Calculated properties

| formula | symmetry | method | volume per atom [Å3/atom] | expt. |
|---|---|---|---|---|
| ordered Al0.75Ga0.25Te | I-42m, no. 121 | PBEsol | 26.0 | - |
| CoAl4 | I4/m, no. 87 | PET-OMat-S (machine-learned potential) | 14.2 | - |
| ordered Mg0.5Cd0.5S | P3m1, no. 156 | PBEsol | 24.0 | - |
| WRuO4 | Cmmm, no. 65 | r2SCAN | 10.9 | - |
| HfGeSi2N4O2 | P1, no. 1 | PBE | 14.1 | - |
| InAlNSb | R3m | PET-MAD-S 1.6 (machine-learned potential) | 21.6 | - |
| VMo3Te2S6 | Pm, no. 6 | r2SCAN+D3(BJ) | 19.9 | - |
| rhombohedral WS2 | - | PBE+D3(BJ) | 17.4 | volume 17.74 Å³/atom (diffraction) |
| PtCuAl4 | I422, no. 97 | EAM (force field) | 16.2 | - |
| InNbO4 | P2/c, no. 13 | LDA | 11.9 | volume 11.96 Å³/atom (diffraction) |
| RuFe2Ni | P4/mmm, no. 123 | PBE | 12.3 | - |
| α-KHF2 | - | PBEsol | 13.3 | volume 13.68 Å³/atom (diffraction) |
| CdZnO2 | P3m1 | PBEsol | 13.8 | - |
| θ-Al2Cu | I4/mcm | PET-OMAD-S (machine-learned potential) | 14.5 | volume 14.96 Å³/atom (diffraction) |
| BaCuO3 | P6_3/mmc, no. 194 | PBEsol | 13.4 | - |
| CrTaO4 | I41md | PET-OMat-S (machine-learned potential) | 11.3 | - |
| YAlO3 | R-3c, no. 167 | RPBE | 10.7 | YAlO3 (P63/mmc): volume 12.34 Å³/atom (diffraction) |
| TiTa2MoSi8 | Pmm2, no. 25 | PET-MAD-S 1.6 (machine-learned potential) | 14.2 | - |
| cubic RbSnI3 | - | r2SCAN | 47.8 | RbSnI3 (Pnma): volume 41.84 Å³/atom (diffraction) |
| B1 YN | - | r2SCAN | 14.7 | volume 14.50 Å³/atom (diffraction) |
| ordered Ta0.5Nb0.5N | Imm2, no. 44 | PET-OMAD-S (machine-learned potential) | 10.7 | - |
| InGaO3 | R32, no. 155 | PBEsol+D3(BJ) | 11.1 | InGaO3 (P63/mmc): volume 11.42 Å³/atom (diffraction) |
| W2S3Se | Cm | PBE+D3(BJ) | 18.0 | - |
| AuCuIn8 | C222, no. 21 | PET-OMAD-S (machine-learned potential) | 23.3 | - |
| PtIn2Zn | P4/mmm | PET-MAD-S 1.6 (machine-learned potential) | 18.5 | - |
| Te5Se3 | I4/mmm, no. 139 | PET-OMat-S (machine-learned potential) | 28.9 | - |
| HfZrTi2S8 | P1 | PET-MAD-S 1.6 (machine-learned potential) | 18.7 | - |
| Ag2CuSn | P21/m | MACE-MPA-0 (machine-learned potential) | 17.8 | - |
| MgIn2S4 | Fd-3m, no. 227 | RPBE | 24.1 | volume 21.80 Å³/atom (diffraction) |
| Cd2ZnTe3 | I-4m2, no. 119 | PBE | 33.9 | - |
| SnGe2S4O2 | P1, no. 1 | r2SCAN | 21.9 | - |
| Cs2LiGaF6 | P-3m1, no. 164 | LDA | 15.6 | volume 17.20 Å³/atom (diffraction) |